DFT results

Q: What does PBE0@PBE give for the (11-20) surface of InAl2P2As (P3m1) (4.0 Å film)?
A: The calculated bandgap energy is 3.4 eV.

Q: What does HSE06 give for a sheet of Pb3Bi2Sb4Te12?
A: The calculated bandgap energy is 1.2 eV.

In the lab, In0.25Ga0.75N (alloy, wurtzite, P63mc) shows a band gap of 2.71 eV (film, spectroscopic ellipsometry).
Q: What does LDA give for InGa3N4 (Pm)?
A: The calculated bandgap energy is 0.8 eV.

When WMoS4 (alloy, P63/mmc) is measured, the band gap is 2.2 eV (1 layer, 300 K, scanning tunnelling spectroscopy).
Task: estimate the HSE06@PBE result for an ultrathin sheet of WMoS$_4$ (Pm, #6) (layer number N = 1).
Answer: calculated bandgap energy 2.4 eV

Q: What does PBE0@PBE give for the (10-10) surface plane of Ga$_5$AlN$_6$ (P31m, #157) (d$_{slab}$ = 4.8 Å)?
A: The calculated bandgap energy is 3.2 eV.

Task: estimate the HSE06 result for In$_4$AlGaP$_4$As$_2$ (C222, #21).
Answer: calculated bandgap energy 1.6 eV

Task: estimate the r2SCAN+rVV10 result for an ultrathin sheet of TiSnSe$_4$ (P2$_1$/m, #11) (2 layers thick).
Answer: calculated bandgap energy 0.3 eV

As measured, MgZn3O4 (alloy, P63mc) has a band gap of 3.83 eV (film, optical absorption).
Q: What does HSE06@PBE give for the (010) surface plane of MgZn$_3$O$_4$ (Amm2, #38) (d$_{slab}$ = 11.9 Å) (remark: doubtful: the step to a band edge, which was taken from another method's bands, may not hold here)?
A: The calculated bandgap energy is 0.0 eV.

Task: estimate the PBE0 result for ZnSiO$_3$ (zinc metasilicate) (Ibam, #72).
Answer: calculated bandgap energy 6.1 eV

In the lab, bulk ScN (Fm-3m) shows a band gap of 0.9 eV.
Q: What does HSE06+D3(BJ) give for the (001) surface plane of rocksalt scandium nitride (d$_{slab}$ = 4.5 Å)?
A: The calculated bandgap energy is 1.5 eV.

In the lab, bulk ZrTiO4 (alloy, Pbcn) shows a band gap of 3.65 eV (diffuse reflectance at room temperature).
Task: estimate the LDA result for the (010) surface plane of ZrTiO$_4$ (zirconium titanate) (Pc, #7) (d$_{slab}$ = 4.9 Å).
Answer: calculated bandgap energy 3.3 eV

Experiment gives bulk AuZn (CsCl type, Pm-3m) a band gap of 0 eV (a metal, no gap).
Task: estimate the PBEsol result for the (110) surface plane of CsCl-type AuZn (d$_{slab}$ = 6.7 Å).
Answer: calculated bandgap energy 0.0 eV

When BN (R3m) is measured, the optical gap is 5.95 eV (3-layer polytype, 8 K, micro-photoluminescence).
Q: What does HSE06@PBE give for r-boron nitride?
A: The calculated bandgap energy is 5.4 eV.

Q: What does WC give for the (010) surface plane of InGaAlP$_3$ (Cm, #8) (d$_{slab}$ = 7.9 Å)?
A: The calculated bandgap energy is 1.3 eV.

Q: What does HSE06@PBE give for an ultrathin sheet of HfSSe (P3m1, #156) (5 layers thick)?
A: The calculated bandgap energy is 1.4 eV.

Experiment gives SnS2 (P-3m1) a band gap of 2.21 eV (single crystal, grown by chemical vapor transport).
Task: estimate the PBE result for the (001) surface plane of SnS$_2$ (tin disulfide) (Fd-3m, #227) (d$_{slab}$ = 7.9 Å).
Answer: calculated bandgap energy 1.0 eV

Q: What does PBE0@PBE give for Mg$_4$I$_5$Br$_3$ (Cm, #8)?
A: The calculated bandgap energy is 5.4 eV.

Q: What does HSE06@PBE give for the (010) surface plane of SrCaSn (Pnma, #62) (d$_{slab}$ = 10.3 Å)?
A: The calculated bandgap energy is 0.6 eV.

Q: What does PBE give for the (110) surface plane of ScAlN$_2$ (P4/mmm, #123) (d$_{slab}$ = 12.8 Å)?
A: The calculated bandgap energy is 1.2 eV.

Task: estimate the MS2 result for CsKTaCl$_6$ (I-4m2, #119).
Answer: calculated bandgap energy 0.0 eV

As measured, bulk GaSb (zincblende, F-43m) has a band gap of 0.7 eV (300 K).
Task: estimate the PBEsol result for the (110) surface plane of gallium antimonide-I (d$_{slab}$ = 11.0 Å).
Answer: calculated bandgap energy 0.4 eV

Task: estimate the HSE06@PBE result for Ca2Zn2S3Se (P3m1).
Answer: calculated bandgap energy 2.5 eV

Q: What does LDA give for Sn2Ge2SeS2Te (Pm)?
A: The calculated bandgap energy is 0.3 eV.

Experiment gives GaTe0.5Se0.5 (alloy, monoclinic, C2/m) a band gap of 1.8 eV (nanostructure, photoluminescence).
Q: What does PBE+D3 give for Ga$_2$TeSe (P-3m1, #164)?
A: The calculated bandgap energy is 0.5 eV.

Q: What does PBE+D3(BJ) give for an ultrathin sheet of Sn$_2$S$_3$Se (Pm, #6) (3 layers thick)?
A: The calculated bandgap energy is 0.9 eV.

Experimentally, Pd0.5Co0.5 (alloy) has a band gap of 0 eV (metallic, no gap).
Task: estimate the PBEsol result for L10 CoPd.
Answer: calculated bandgap energy 0.0 eV

Task: estimate the r2SCAN+rVV10 result for a two-dimensional structure of Sb2SSeTe (R3m, No. 160) (3-layer-thick film).
Answer: calculated bandgap energy 0.4 eV

Q: What does LDA give for the (11-20) surface plane of YCoO$_3$ (yttrium cobaltite) (R-3c, #167) (d$_{slab}$ = 5.3 Å) (remark: doubtful: the gap is so narrow that the bands may be crossed or inverted)?
A: The calculated bandgap energy is 0.1 eV.

Q: What does HSE06@PBE give for InGaAlN3 (P3m1)?
A: The calculated bandgap energy is 1.9 eV.

Q: What does WC give for CuO (P42/mmc)?
A: The calculated bandgap energy is 0.0 eV.

Task: estimate the PBE result for ScIn$_3$N$_4$ (Pm-3m, #221).
Answer: calculated bandgap energy 0.0 eV

Task: estimate the HSE06@PBE result for AlGa$_3$B$_2$P$_6$ (Pm, #6).
Answer: calculated bandgap energy 1.6 eV